First-principles data

DFT-PBE run on Mg₂Cd₄S₃Se₃ in P3̄m1, neutral Se-site vacancy (site 2 of 2), 36-atom cell, from the pure elements finished: defect formation energy = 1.66 eV
DFT-PBE run on CV2, (10-10) film, about 10 Å thick, with Ta for the outermost V finished: net moment = 0.00 μB/atom
DFT-r2SCAN run on LuB₂C₂ in P4/mbm finished: density = 7.562 g/cm³, mean distance to the nearest neighbour = 1.734 Å, lattice constant a = 5.302 Å, lattice constant c = 3.446 Å, mean distance from Lu to its 16 nearest neighbours = 2.658 Å; vs experiment: a = 5.321, c = 3.447 Å (neutron powder diffraction)
PBE+D3 run on AlKTe₂(1 0 1) slab in I4/mcm, 8.0 Å film finished: computed band gap = 2.00 eV
DFT-PBE run on NaMnP in P4/nmm finished: density of states within about 0.2 eV of the Fermi level = 0.519 states/eV per atom, spin polarisation near the Fermi level = -34.22 %, largest spin moment on one atom = 1.361 μB; vs experiment: ordered moment 3.63 μB (for Mn, at 15 K, by neutron diffraction)
PET-OMat-S (machine-learned potential) run on Ag, substitutional Pd, 1 in 27 finished: substitution energy = -0.26 eV
PBE0 run on GaAlIn₂Sb₄ in I4̄2m finished: computed band gap = 1.63 eV
DFT-PBE run on Zr₂CN in P4/mmm (remark: doubtful: it includes the strain energy of another functional's geometry) finished: energy of mixing from ZrN and ZrC in the Fm-3m structure = -48.56 meV/atom
DFT (LDA) run on NiFeSi₂(0 1 0) slab in Pmn2₁, 5.3 Å film (remark: doubtful) finished: work function = 5.02 eV
DFT-PBEsol run on InAl2 in P-3m1, (10-10) surface, 10.6 Å film finished: work function = 3.94 eV
HSEsol run on HgZnSSe in P3m1, (11-20) surface, 6.0 Å film finished: computed smallest direct gap = 2.467 eV
PBE+D3(BJ) run on MoW₃Se₈ in Pm finished: density = 8.704 g/cm³, mean distance to the nearest neighbour = 2.543 Å, lattice constant a = 5.911 Å, lattice constant b = 3.281 Å, lattice constant c = 12.58 Å, β of the conventional cell = 90.13 °
PBE+D3(BJ) run on Janus SnSSe in P3m1, two-dimensional (2D) nanosheet, 4 layers (remark: doubtful) finished: electron affinity = 5.89 eV
DFT (LDA) run on CsPbBrCl2 in P4/mmm finished: mean electron mass = 0.22 m_e
AM05 run on Ge(1 1 0) slab, 8.1 Å film, hydrogen-capped finished: electron affinity = 3.38 eV
DFT-PBEsol run on FeB-type NiY(0 1 0) slab, 10.3 Å film finished: work function = 3.38 eV